Formula; Symmetry; System; Method; Remark; Result; experiment
Al2Te3; R-3m; -; LDA; -; density of states within about 0.2 eV of the Fermi level 0.288 states/eV per atom; -
La3YSc4Sb4; I4mm, #107; -; PBEsol; -; volume 26.9 Å³ per atom; -
ordered Ge0.5Si2.5C; Pmm2, #25; +2.4% [100] uniaxial strain; GFN1-xTB (tight binding); without LO-TO splitting; highest zone-center phonon frequency 541 cm⁻¹; -
scandium orthoniobate (ScNbO4); Cmc21, #36; biaxially strained by +0.8% in the (001) plane; AM05; -; calculated smallest direct gap 2.645 eV; unstrained ScNbO4 (monoclinic wolframite-type, P2/c): band gap = 4.8 eV (powder, UV-vis diffuse reflectance)
Ba2Al3InO8; P3; -; PBEsol; doubtful; hole mass (harmonic mean over directions) 2.814 m_e; -
IrPt3; P4/mmm, #123; -; LDA; doubtful; mean Fermi velocity 3.414 10⁵ m/s; -
Cs3K2AgSb2; R-3m, #166; biaxially strained by -3% in the (0001) plane; r²SCAN+SOC; -; "energy relative to the unstrained cell 9.912 meV/atom; mean in-plane stress, positive in tension -1.347 GPa"; -
rubidium tellurate (Rb2TeO4); I4/mmm, #139; -; r²SCAN+D3(BJ); -; formation energy -1.55 eV per atom; -
Pb3MgSe2Te2; R3m, #160; -; GFN1-xTB (tight binding); -; volume 26.2 Å³ per atom; -
Cs2SrPb2Se4; C2/m, #12; -; DD-RSH-CAM; -; calculated smallest direct gap 2.159 eV; -
Sr4ZrPb3O12; P-1, #2; +1.6% biaxial (010) strain at constant perpendicular cell length; r²SCAN+SOC; -; "energy relative to the unstrained cell 6.866 meV/atom; mean in-plane stress, positive in tension 4.575 GPa"; -
SnZnSe2; Cm, #8; -; BEEF-vdW; -; mean electron effective mass 0.74 electron masses; -